DFT (PBEsol) gives KCuPS4 (I-4) (remark: doubtful: the smearing may have much effect on the result) a net magnetic moment of 0.13 μB per atom.
r2SCAN meta-GGA predicts that the Ta-Mo-Ir-Co compound TaMoIr2Co4 (Cmmm) (uniaxially strained by +1.5% along [001], zero transverse strain) has a net magnetic moment of 0.30 μB per atom.
DFT-LDA predicts that the Mn-Pt compound Mn3Pt (Pm-3m) (parallel spins) (remark: doubtful) has a net magnetic moment of 0.21 μB per atom.
DFT (PBEsol) predicts that the Co-Cu-Al compound Co2Cu5Al (R-3m) (uniaxial strain ε = -1.5% along [0001]) has a net magnetic moment of 0.38 μB per atom.
MS0 predicts that the V-Cr-Ru compound V2Cr3Ru (R-3m) has a net magnetic moment of 0.24 μB per atom.
DFT (PBEsol) gives Heusler MnFe2Si ((001)-plane biaxial strain: +2%, cell clamped out of plane) a net magnetic moment of 0.75 μB per atom. When unstrained MnFe2Si (Fm-3m) is measured, the saturation moment per atom is 0.575 μB (saturation magnetization).
DFT (PBEsol) gives cesium iron selenide (Cs2FeSe2) (Ibam) a net magnetic moment of 0.80 μB per atom.
DFT-LDA predicts that the Mn-Au compound Mn3Au11 (C2/m) has a net magnetic moment of 0.87 μB per atom.
HSE06 hybrid DFT predicts that the Mn-Ir compound Mn3Ir13 (Amm2) (remark: not the ground state) has a net magnetic moment of 0.70 μB per atom.
DFT (PBEsol) predicts that the Ru-Co-Ni compound Ru5Co2Ni5 (C2/m) (lattice parameters set to Fe5Co2Ni5 values) has a net magnetic moment of 0.12 μB per atom.
DFT (PBEsol) predicts that PrBiSe3 (Cmcm) has a net magnetic moment of 0.40 μB per atom.
DFT (PBEsol) predicts that the Ta-Mn-Fe-Ir compound Ta2Mn4FeIr (Pm) (remark: not the ground state) has a net magnetic moment of 0.66 μB per atom.
HSE06 hybrid DFT predicts that MnNbZn6 (P4/mmm) has a net magnetic moment of 0.40 μB per atom.
HSE06 hybrid DFT gives the Mn-Pt compound Mn3Pt5 (P2/m) (+0.5% (001) biaxial strain) a net magnetic moment of 0.00 μB per atom.
DFT (PBEsol) gives cubic strontium ferrate(IV) a net magnetic moment of 0.69 μB per atom. In experiments on it, the saturation moment per atom is 0.7 μB (in a saturating field, 4 K, pulsed-field magnetization along [111]).
r2SCAN+D3(BJ) predicts that CuAs2O6 (P-1) (-2.4% uniaxial strain along [010], other dimensions held) has a net magnetic moment of 0.11 μB per atom.
LDA+SOC gives CuGeO3 (copper metagermanate) (R3c) a net magnetic moment of 0.20 μB per atom.
r2SCAN meta-GGA gives Sr2FeCrSe6 (Fm-3m) a net magnetic moment of 0.76 μB per atom.
DFT-LDA gives Mn3Si (trimanganese silicide) (P63/mmc) (two-up, one-down spin sequence) a net magnetic moment of 0.28 μB per atom.
HSE06 hybrid DFT predicts that PNi2GaO6 (R3) has a net magnetic moment of 0.00 μB per atom.
r2SCAN meta-GGA gives NiTiO3 (R-3) (R-3 order with 62% unlike pairs) (remark: not the ground state) a net magnetic moment of 0.40 μB per atom.
DFT (PBEsol) gives the Zr-Ru-Mn-Al compound ZrRuMnAl (F-43m) (uniaxial strain ε = +0.8% along [001]) a net magnetic moment of 0.49 μB per atom.
HSE12s predicts that Heusler MnPd2Sn has a net magnetic moment of 1.17 μB per atom. As measured, it has a saturation moment per atom of 1.05 μB (ground state).
DFT (PBEsol) gives Mn2SeTe (Pmmn) (remark: not the ground state) a net magnetic moment of 2.15 μB per atom.